First-principles data

Measurements on unstrained Cu2CdGeSe4 (I-42m) find a band gap of 1.14 eV (powder, external quantum efficiency edge).
Q: What does HSE06 give for tetragonal Cu2CdGeSe4 (+2% biaxial strain in the (001) plane, other dimensions held)?
A: The theoretical band gap is 0.70 eV.